Computed values

wurtzite-derived Mg2PN3 by HSE06 hybrid DFT -> calculated electronic band gap 5.1 eV; vs observed: band gap 5.0 eV (powder, diffuse reflectance)